DFT results

| crystal | symmetry | system | method | remark | result | measured |
|---|---|---|---|---|---|---|
| tetragonal Ge1 Ir1 La1 N1 | No. 129 | (100) face, 12.1 Å film | PBEsol | - | surface energy 1.38 J/m² | - |
| Sr2Ca2SbBiO | I4mm | (100) surface, 9.5 Å film | vdW-DF3-opt2 | doubtful: it includes the strain energy of another functional's geometry | surface energy 0.96 J/m² | - |
| KNa4I5 | Immm | (100) surface, 9.2 Å film | PET-OMat-S (machine-learned potential) | - | surface energy 0.17 J/m² | - |
| trigonal Ba1 O6 Rh1 Ta1 | No. 149 | - | r2SCAN | - | lattice constant a 5.275 Å; lattice constant c 5.747 Å | - |
| Zr5TiC6 | C2/m | (100) surface, 6.9 Å film | HSE06 | doubtful: it includes the strain energy of another functional's geometry | surface energy 1.64 J/m² | - |
| monoclinic C5 Ta2 W1 Zr2 | No. 8 | neutral C-site vacancy (V_C) (site 3 of 5), 30-atom cell, from the pure elements | r2SCAN | - | formation energy 1.07 eV | - |
| monoclinic La4 O2 Pd1 Se1 | No. 10 | - | PBEsol | - | volume 21.4 Å³ per atom | - |
| orthorhombic Cl3 Li2 Tl1 | No. 71 | - | r2SCAN | - | formation energy -1.76 eV per atom | - |
| rhombohedral Cu1 Ge2 In1 O6 | No. 146 | Pb substitutional on Cu (Pb_Cu), 1 in 4 | LDA | - | density of states within about 0.4 eV of the Fermi level 0.106 states/eV per atom | - |
| Al1 Cr4 V1 | - | film with its surfaces parallel to the (101) planes, about 8 Å thick, with W for the outermost Cr | HSE06 | - | work function 3.89 eV | - |
| orthorhombic Ga3 Sr2 | No. 63 | neutral interstitial H atom (H_i), 50-atom cell, Sr-rich | PBEsol | - | formation energy -0.32 eV | - |
| Ge1 Mn1 Ni4 | - | film with its surfaces parallel to the (100) planes, about 11 Å thick (on the ordered crystal's own axes) | PBEsol | - | net magnetic moment 0.64 μB per atom | - |
| trigonal Bi2 Li3 Nd1 | No. 164 | - | PBEsol | - | lattice constant a 4.657 Å; lattice constant c 7.360 Å; density 7.002 g/cm³; mean distance to the nearest neighbour 2.889 Å; shortest distance between two atoms 2.794 Å | a = 4.66, c = 7.422 Å (200 K, diffraction) |
| monoclinic Ga2 La3 Ni4 | No. 12 | - | PBEsol | - | density of states within about 0.2 eV of the Fermi level 0.783 states/eV per atom | - |
| Y2Ir4RhB4 | Fmmm | neutral Y vacancy, 33-atom cell, from the pure elements | r2SCAN+SOC | doubtful: it includes the strain energy of another functional's geometry | formation energy 3.19 eV | - |
| tetragonal Fe2 Ga1 Ni1 | No. 139 | (100) face, 5.2 Å film | r2SCAN | - | net magnetic moment 1.49 μB per atom | - |